At the GGA-PBE level, GeSiN2O (Cc) (remark: doubtful) shows a directional harmonic mean hole mass ⟨1/mh*⟩⁻¹ of 5.651 m_e.
According to GGA-PBE, Pb2ZrTiO6 (I4mm, #107) (5 GPa) has a calculated energy band gap of 2.3 eV.
At the HSE06@PBE level, PbHfO2S (P4/mmm, #123) shows a calculated energy band gap of 2.1 eV.
According to r2SCAN meta-GGA, ordered Ga0.5Al0.5N (P3m1, #156) has a static relative permittivity of 9.
At the PBE+U level, Rb4Ni2O5 (P2_1/c, #14) shows a maximum spin magnetic moment on a single atom of 1.960 Bohr magnetons.
At the r2SCAN meta-GGA level, PbSnO2 (P2_1/m, #11) shows a calculated energy band gap of 0.8 eV.
According to MACE-MPA-0 (machine-learned potential), AgCuNiSn (R3m) has a heat of formation of 0.0 eV per atom.
According to DFT-LDA, InVSe4 (Cmmm, #65) (5 GPa) has a net magnetic moment μ of 0.1 μB per atom.
At the DFT-LDA level, FePd (R-3m) (-2% biaxial strain in the (10-10) plane) shows a net magnetic moment μ of 1.6 μB per atom. In experiments on unstrained FePd (disordered fcc, Fm-3m), the saturation moment per atom is 1.5 μB (298 K, atomically disordered).
According to r2SCAN meta-GGA, Ru2CoSn (Fm-3m, #225) (remark: doubtful) has a volume per atom of 15 Å³/atom.
At the r2SCAN meta-GGA level, MnCoNi2 (Pmmm) (-1.6% biaxial strain in the (001) plane) (remark: not the ground state) shows a density of electronic states g(E) within roughly 0.2 eV on either side of the Fermi level of 0.506 states/eV per atom, a mean Fermi speed of 4.501 10⁵ m/s, a spin polarization near EF of -47.90 % and a maximum spin magnetic moment on a single atom of 3.533 Bohr magnetons.
At the GLLB-SC level, ordered Hf0.25Zr0.75O2 (P-4m2, #115) (uniaxial ε_[110] = +2.4%, ε⊥ = 0) shows a me* of 1.06 m_e.
According to MACE-MPA-0 (machine-learned potential), Y2ScAlO6 (P4/mmm) has a volume per atom of 12 Å³/atom.
At the GGA-PBEsol level, a sheet of PbSeO3 (-0.75% biaxial strain in its plane) shows a calculated energy band gap of 3.8 eV.
According to GGA-PBE, Li4CoTl (Fmmm) has a heat of formation of 0.0 eV per atom.
At the DFT-LDA level, In3Al4P3As4 (R3m, #160) shows a directional harmonic mean hole mass ⟨1/mh*⟩⁻¹ of 0.186 m_e.
At the DFT-LDA level, AuGaBr4 (Cmmm, #65) shows a volume per atom of 26 Å³/atom.
At the PET-OMat-S (machine-learned potential) level, Mo3Ru3Al5 (Cm, #8) (+2.4% biaxial strain parallel to (001)) shows a volume per atom of 15 Å³/atom.
At the HSE06@PBE level, Na2SiO3 (Cmc2_1, #36) shows a calculated energy band gap of 5.7 eV.
According to r²SCAN+rVV10, HfPt3Te8 (C2/m, #12) (remark: doubtful: it relaxed to a cell whose proportions differ from the given one's by over 8%) has a density of electronic states g(E) within roughly 0.4 eV on either side of the Fermi level of 0.309 states/eV per atom, a Hill-averaged shear modulus GH of 15.54 GPa, a polycrystalline Young's modulus (Hill) of 39.86 GPa and a Poisson's ratio (Hill) of 0.282.
At the HSE06@PBE level, GaAl2As2Sb (Cm, #8) shows a calculated energy band gap of 1.4 eV.
According to PET-OMat-S (machine-learned potential), TiSi4C5 (P3m1, #156) has a single-crystal elastic constant C44 of 56.32 GPa.
At the GGA-PBEsol level, Zn4SnSiO8 (I-4, #82) (using the Zn4GeSiO8 cell parameters) shows a mean NN distance of 1.828 Å and an avg. NN distance at the Sn site (4 neighbors) of 1.935 Å.
According to GGA-PBEsol, GaAlPAs (Pmm2, #25) ((001) in-plane biaxial strain of +1%, no out-of-plane cell relaxation) has a min. optical phonon freq. at Γ (imag. as negative) of 59.93 cm^-1.
According to PBE+U, Li6Mn2O7 (C2/m, #12) has a net magnetic moment μ of 0.0 μB per atom.
According to DFT-LDA, ordered W0.25Mo0.75S2 (P-6m2, #187) (+2% biaxial strain parallel to (0001)) has a directional harmonic mean hole mass ⟨1/mh*⟩⁻¹ of 0.625 m_e.
According to rigid-ion Morse (force field), SrAl2SnO6 (I-42m, #121) (6 GPa) has a volume per atom of 10 Å³/atom.
At the PBE+D3(BJ) level, TaMoSe4 (P-6m2, #187) shows a density of electronic states g(E) within roughly 0.2 eV on either side of the Fermi level of 0.439 states/eV per atom.
According to PBE+D3, A-type Lu2O3 ((0001) in-plane biaxial strain of +1.5%, no out-of-plane cell relaxation) has a calculated energy band gap of 3.6 eV. Experiment gives unstrained Lu2O3 (Ia-3) a band gap of 5.79 eV (optical spectra).
At the PET-OMAD-S (machine-learned potential) level, AgSe3 (P4/mmm) shows a volume per atom of 22 Å³/atom.
At the GGA-PBE level, FePt2Ni (P4/mmm, #123) (3 GPa) shows a volume per atom of 14 Å³/atom.
According to rigid-ion Morse (force field), rock-salt ZnO (Fm-3m) (+2% uniaxial strain along [110]) has a volume per atom of 9 Å³/atom. Measurements on unstrained ZnO (P63mc) find a volume of 11.80 Å³/atom (diffraction).